DFT results

When CrNbO4 (I41md) is calculated with r2SCAN+rVV10, the density ρ is 5.36 g/cc, the energy relative to competing phases is 11 meV per atom and the E_coh per atom is 6.41 eV atom⁻¹.
We ran r2SCAN on Sr3Bi2Mn2O9 (Fmm2, #42) and found that its ΔHf is -2.2 eV atom⁻¹.
When LaCu4Fe3O12 (Im-3) is calculated with r2SCAN+U, the ΔHf is -1.4 eV atom⁻¹.
We ran r2SCAN+U, by a search for non-collinear orders on spinel ZnFe2O4 (Fd-3m, #227) and found that its net moment μ_net with unconstrained spin directions is 0.00 μB per formula unit.
When LaNi4B4 (P42/n, #86) is calculated with r2SCAN, the Ni d-band mismatch vs. Cu (occupied states) is 0.42 eV.
When SrEuZr2O6 (R32, #155) is calculated with r2SCAN+U, with Eu²⁺ and U = 5 eV, the r2SCAN+U energy of the lowest unoccupied 4f state is 12.9 eV and the top of the occupied 4f states (r2SCAN+U) is 2.1 eV.
When SiH2F2·H2O (P21, #4) is calculated with r2SCAN+D4, the mean atomic volume is 11 A^3/atom.
When Li2AuF5 (P-1, #2) is calculated with DD-r2SCANH with spin-orbit coupling, the excess of the smallest direct bandgap over the fundamental bandgap at the DD-r2SCANH level is 0.03 eV.
We ran r2SCAN+rVV10 on CuI2Cl4 (Iba2, #45) and found that its largest local moment is 0.52 Bohr magnetons, its saturation magnetisation μ_0M_s is 0.06 T and its energy of the lowest non-ferromagnetic order relative to the ferromagnetic state is 1 meV per magnetic atom.
When YBe3As3 (R-3) is calculated with r2SCAN, the magnetic moment is 0.0 μB/atom.
When Na2AuH3 (I-4m2, #119) is calculated with r2SCAN, the magnetic moment is 0.0 μB/atom.
When LiBO2 (P21/c) is calculated with DD-r2SCANH, the computed E_gap is 9.9 eV. In experiments on it, the optical gap is 7.56 eV (vacuum-UV transmission cutoff).
We ran r2SCAN+rVV10 on MgAl2SnAs4 (I-4, #82) and found that its density ρ is 4.15 g/cc, its energy relative to competing phases is 11 meV per atom and its E_coh per atom is 3.62 eV atom⁻¹.
When Na5Fe6Ge2As4 (Cmm2, #35) is calculated with r2SCAN, the density ρ is 4.43 g/cc, the energy relative to competing phases is 105 meV per atom, the E_coh per atom is 3.33 eV atom⁻¹ and the density of states at the Fermi level is 0.22 per eV per atom.
We ran PBE on LiLa2Pt3 (R-3m, #166) and found that its density ρ is 12.14 g/cc, its energy relative to competing phases is 65 meV per atom, its E_coh per atom is 5.37 eV atom⁻¹ and its density of states at the Fermi level is 0.66 per eV per atom.
When PdTeS (Pca21, #29) is calculated with r2SCAN+rVV10, the magnetic moment is 0.0 μB/atom.
We ran the learned potential PET-OMATPES, at its own relaxed structure and not DFT's on Sr3La3Cr2N7 (R3) and found that its equilibrium volume predicted by a machine-learned interatomic potential is 16.53 A^3/atom, its MLIP formation energy (MLIP-relaxed structures) is -1.163 eV atom⁻¹ and its ML-potential decomposition energy (negative if stable, all structures relaxed with the same potential) is 53 meV per atom.
We ran PBE on Na3NbSe4 (Cmc21, #36) and found that its density ρ is 3.69 g/cc, its energy relative to competing phases is -37 meV per atom and its E_coh per atom is 3.56 eV atom⁻¹.
When HfO2 (C2/m, #12) is calculated with r2SCAN, the magnetic moment is 0.0 μB/atom.
We ran r2SCAN on MnTe (P4/nmm, #129) and found that its magnetic moment is 0.0 μB/atom.
We ran r2SCAN on V9Ir3Si4 (I-42m, #121) and found that its computed E_gap is 0.0 eV.
When Ni2Mn3F10 (C2/m) (transition: Curie) is calculated with r2SCAN+U fit to orders, the Curie–Weiss temperature ΘCW from exchange parameters fitted to magnetic orderings is -46 K, the width of the magnon spectrum from mapping the energies of magnetic orders onto a spin model is 27 meV and the spin-wave stiffness D from energy mapping is 39 meV Å².
We ran G0W0 from r2SCAN (with r2SCAN's spin-orbit coupling added) on Se4S4 (P2/c, #13) and found that its computed Eg^dir (G0W0+SOC) is 3.03 eV and its computed minimum direct gap minus fundamental gap from G0W0 with spin-orbit coupling is 0.14 eV.
When Mn2CoGe2 (Pnma) is calculated with r2SCAN, the largest local moment is 3.42 Bohr magnetons, the saturation magnetisation μ_0M_s is 1.26 T, the unsigned degree of spin polarisation at EF is 27 % and the energy of the lowest non-ferromagnetic order relative to the ferromagnetic state is 53 meV per magnetic atom.